Simulation summary

ErS (Fm-3m) by PBEsol (remark: 4f levels left out) -> calculated energy band gap 0.00 eV
B-Nb2O5 (C2/c) by r2SCAN -> volume 12.1 Å³ per atom; vs experimental value: volume = 11.91 Å³/atom (diffraction)
LiInS2 (Pm) by DD-RSH-CAM with spin-orbit coupling -> calculated DD-RSH-CAM direct–fundamental gap difference Eg,dir − Eg 0.00 eV
GdRh2BeSi (I4mm) by r2SCAN -> net magnetic moment μ 1.48 μB/atom